When Si2CGe [R3m, No. 160] (+1.5% equibiaxial strain in (0001)) is calculated with PBEsol, the volume is 16 Å^3/atom. When Hg2ZnTe3 [C2] (+1% uniaxial strain along [100]) is calculated with PET-OMat-S+D3(BJ) (machine-learned potential), the volume is 29 Å^3/atom. When CdHgZnSe3 [Imm2] (-1.5% uniaxial strain along [100]) is calculated with MACE-MPA-0 (machine-learned potential), the volume is 28 Å^3/atom. When InY2N3 [P-3m1, No. 164] is calculated with LDA, the volume is 13 Å^3/atom. We ran MACE-MPA-0 (machine-learned potential) on GaFe3Mn3Ge [P4mm, No. 99] and found that its volume is 12 Å^3/atom. We ran PBE on ordered Ge0.75Si0.25 [C2/m, No. 12] and found that its volume is 23 Å^3/atom. We ran PET-MAD-S 1.6 (machine-learned potential) on monoclinic zirconium oxide [P2_1/c, No. 14] and found that its volume is 12 Å^3/atom. In the lab, it shows a volume of 11.88 Å³/atom (diffraction). We ran PET-OMat-S (machine-learned potential) on PtFe2 [P-3m1, No. 164] and found that its volume is 14 Å^3/atom.